Calculated properties

compound & symmetry & functional & ΔH$_{f}$ [eV atom⁻¹] & expt. \\
\hline
pyrochlore yttrium dititanate & - & r2SCAN+rVV10 & -3.71 & formation enthalpy = -3870 kJ/mol (powder, 298.15 K, oxide melt solution calorimetry) \\
Cr$_{3}$CoBe$_{3}$B$_{2}$ & P-62m, #189 & PBEsol & -0.24 & - \\
HfTiNb$_{2}$O$_{6}$N$_{2}$ & P-1, #2 & r²SCAN & -2.73 & - \\
NaCaSnBrCl4 & Cm & r2SCAN+rVV10 & -1.89 & - \\
Ca$_{2}$Al$_{3}$ & Fdd2, #43 & r²SCAN & -0.28 & - \\
PdPtP4 & P21/c & r²SCAN & -0.61 & - \\
ScHfCAs & P6$_{3}$mc, #186 & r2SCAN+rVV10 & -1.11 & - \\
Li$_{5}$Lu$_{3}$HfPt$_{12}$Be$_{51}$ & Pmm2, #25 & r²SCAN & -0.48 & - \\